Calculated properties

| compound | symmetry | measured | functional | shear modulus [GPa] | Young's modulus [GPa] |
|---|---|---|---|---|---|
| L12 ZrIr$_{3}$ | Pm$\bar{3}$m | - | r²SCAN+rVV10 | 170 | 428 |
| orthorhombic Sm$_{11}$Ni$_{4}$In$_{9}$ | Cmmm | - | r²SCAN+rVV10 | 36 | 92 |
| monoclinic KBa$_{11}$Ru$_{3}$OsH$_{24}$O$_{3}$F | Pm | - | r2SCAN | 27 | 70 |
| monoclinic Sc$_{4}$Zr$_{2}$SiS$_{5}$ | C2/m | - | r2SCAN | 60 | 152 |
| orthorhombic YZrRu | Pnma | - | PBEsol | 29 | 81 |
| KBiO3 | R-3c | - | r2SCAN | 61 | 153 |
| tetragonal Tl$_{2}$Pb$_{2}$ZrTe$_{5}$ | P4$_{1}$ | - | r²SCAN+rVV10 | 20 | 50 |
| Sc4CON2 | P-3m1 | - | PBEsol | 134 | 324 |
| orthorhombic ZnPt$_{3}$O$_{7}$ | Pnma | - | r²SCAN+U | 47 | 127 |
| tetragonal KCuS$_{2}$ | P4/mbm | - | r2SCAN | 15 | 40 |
| InSn2Te2Se | Imm2 | - | r2SCAN | 17 | 43 |
| MgNb4O10 | P1 | - | r2SCAN | 80 | 206 |
| HfSn2Se4 | Pbam | - | r²SCAN+rVV10 | 12 | 30 |
| pyrite-type MnS$_{2}$ | - | - | r2SCAN | 39 | 98 |
| trigonal AlSiCN | P3m1 | - | r2SCAN | 157 | 380 |
| orthorhombic KCoMn$_{2}$O$_{6}$ | Cmcm | - | r²SCAN+U | 38 | 98 |
| trigonal Ac$_{4}$IrCSeI | P3m1 | - | r2SCAN | 20 | 53 |
| tetragonal CdGa$_{2}$SnP$_{4}$ | P$\bar{4}$2m | - | r2SCAN | 42 | 106 |
| rhombohedral TaSi$_{2}$P$_{4}$ | R3m | - | r²SCAN+D4 | 39 | 95 |
| HgSe | C2/c | HgSe (F-43m): shear modulus 14.8 GPa (isotropic average of measured elastic constants) | r²SCAN+D4 | 8 | 20 |
| Mg4GeSe5 | I4/m | - | r²SCAN+rVV10 | 45 | 111 |
| orthorhombic Ba$_{3}$Zn$_{7}$O$_{10}$ | Cmc2$_{1}$ | - | r2SCAN | 37 | 99 |
| trigonal Ca$_{10}$Sc$_{2}$N$_{7}$ | P$\bar{3}$m1 | - | r2SCAN | 19 | 49 |
| Mn6Co5Ge | Cmmm | - | r2SCAN | 100 | 227 |
| monoclinic Y$_{5}$NbMo$_{2}$O$_{16}$ | P2/c | - | PBEsol | 51 | 134 |
| orthorhombic Rb$_{2}$CuNbTe$_{4}$ | Fddd | - | r²SCAN+rVV10 | 6 | 17 |
| orthorhombic HfO$_{2}$ | Pmn2$_{1}$ | HfO2 (P21/c): shear modulus 109.2 GPa (powder, sonic resonance at room temperature); HfO2 (phase not stated): Young's modulus 220 GPa | r2SCAN | 103 | 271 |
| monoclinic NbTeI$_{3}$ | P2/c | - | r²SCAN+rVV10 | 6 | 16 |
| PtIn2Se4 | I4/m | - | r²SCAN+rVV10 | 20 | 50 |
| 3R-CuRhO$_{2}$ | - | - | PBEsol | 47 | 129 |
| monoclinic NaSbO$_{2}$ | Cc | - | r²SCAN+rVV10 | 21 | 54 |
| NiMnAl2O6 | R3 | - | r²SCAN+U | 136 | 342 |